Within r2SCAN meta-GGA, a (001) slab of C54 Ge2Ti (film 8.8 angstroms in thickness) is found to have a work function of 4.15 eV. HfO8SiSn2 [C2/m] was studied in HSE06@PBE, where its calculated widest gap near the Fermi level equals 3.898 eV and its calculated gap between filled and empty levels equals 3.898 eV. TiGe2O6 [C2] was studied in MS2 (remark: doubtful: it includes the strain energy of another functional's geometry), where its formation energy equals -2.07 eV per atom. Within PET-OMAD-S (machine-learned potential), the (010) surface of Ag2CuSn [P21/m] (7.0 Å film) is found to have a surface energy of 0.85 J/m². Experiment gives O4TaY (P2/c) a volume of 12.21 Å³/atom (diffraction). O4TaY [F222] was studied in DFT (PBE), where its volume equals 15.0 Å³ per atom. A nitrogen-for-oxygen substitution (N_O) (next to 1 Hf, 1 Ti and 1 Zr) in Hf2O8TiZr [C222] (1/32 substitution) was studied in SevenNet-0 (machine-learned potential), where its substitution energy equals 4.81 eV. AlGaLi2O4 [C2221] was studied in MACE-MPA-0 (machine-learned potential), where its volume equals 11.3 Å³ per atom. Within DFT (PBE), Ag2IBr [P4/nmm] is found to have a lattice constant a of 4.278 Å, a lattice constant c of 11.87 Å, a density of 6.458 g/cm³, a mean distance to the nearest neighbour of 2.878 Å and a shortest distance between two atoms of 2.805 Å. Within DFT (PBEsol), a (001) slab of CdCl2 [Pnnm] (film 9.7 angstroms in thickness) is found to have a surface energy of 0.35 J/m². Within AM05, ThAu2Al2 [Cmme] is found to have a density of states within about 0.4 eV of the Fermi level of 0.421 states/eV per atom. A (0001) slab of Cu3InO2 [R-3m] (film 6.5 angstroms in thickness) was studied in DFT-LDA, where its electron affinity equals 4.19 eV. Within DFT (PBEsol), an indium-for-magnesium substitution (In_Mg) in CdI2-type Br2Mg (biaxial ε_∥ = -0.5% on (0001), 11.1% In) (remark: doubtful) is found to have a net spin moment of the cell of 0.481 μB and a largest spin moment on one atom of 0.122 μB. A (10-10) slab of wurtzite CSn (d_slab = 12.3 Å, hydrogen termination) was studied in DFT (PBEsol), where its calculated smallest direct gap equals 1.640 eV. Within DFT (PBEsol), a (010) slab of CN2Nb3 [Immm] (film 8.8 angstroms in thickness) is found to have a density of states within about 0.2 eV of the Fermi level of 0.509 states/eV per atom. An aluminum-for-lead substitution (Al_Pb) (site 1 of 2) in CdPb3Se4 [R-3m] (1/12 substitution) was studied in DFT (PBEsol), where its lattice constant a equals 4.223 Å, its lattice constant c equals 40.87 Å, its mean distance from the doped site to its 6 nearest neighbours equals 2.656 Å and its change in volume per atom equals -1.810 %. Ag6NbO8V [C2] was studied in PET-OMat-S (machine-learned potential), where its bulk modulus equals 51 GPa. W2MoVS8 [P3m1] was studied in PBE+D3(BJ), where its lattice constant a equals 3.149 Å and its lattice constant c equals 23.93 Å. A two-dimensional structure of ordered Mg0.5Zn0.5Cl2 [C2/m] (1 monolayer) was studied in PBE+D3(BJ), where its calculated band gap equals 4.59 eV. Within PBE+D3(BJ), a neutral native hafnium interstitial (Hf_i) in CdI2-type HfS2 ((0001) biaxial strain ε = -3%, 27-atom cell, Hf-rich limit) is found to have a formation energy of -1.54 eV. A two-dimensional structure of CO2V2 was studied in DFT-LDA, where its work function equals 5.74 eV. B3CCr3V [Amm2] was studied in DFT-LDA (remark: doubtful: it includes the strain energy of another functional's geometry), where its formation energy equals -0.50 eV per atom. A (010) slab of ordered ZnS0.8Se0.2 [Cm] (film 7.7 angstroms in thickness) was studied in DFT (PBE) (remark: doubtful: it includes the strain energy of another functional's geometry), where its surface energy equals 0.48 J/m². Nb2W2Al11Zn [Cm] (far pair) was studied in r2SCAN+SOC (remark: doubtful: it includes the strain energy of another functional's geometry), where its interaction energy of the pair (negative for attraction) equals 0.199 eV. Experimentally, La3Sn7 (Cmmm) has a volume of 28.15 Å³/atom (293 K, diffraction). La3Sn7 [Cmmm] was studied in r2SCAN meta-GGA, where its volume equals 28.9 Å³ per atom.